Formula, Symmetry, Case, Theory, Result, measured
rock-salt GaAs, -, -, revPBE+D3(BJ), volume 18.5 Å3/atom, GaAs (F-43m): volume = 22.59 Å³/atom (diffraction)
cubic KAl2Ga, "F-43m, cubic", -, PBEsol, formation enthalpy 0.27 eV/atom, -
monoclinic Sb4S3Se3, "Pm, monoclinic", +2.4% equibiaxial strain in (001), PET-OMAD-S+D3(BJ) (machine-learned potential), E_strain 7.721 meV atom⁻¹; average in-plane stress (σxx + σyy)/2 (tensile > 0) 2.109 GPa, -
SiBr4, P21/c, +1.5% uniaxial strain along [001], LDA, harmonic average of the effective mass of holes over crystal directions 2.376 m0, -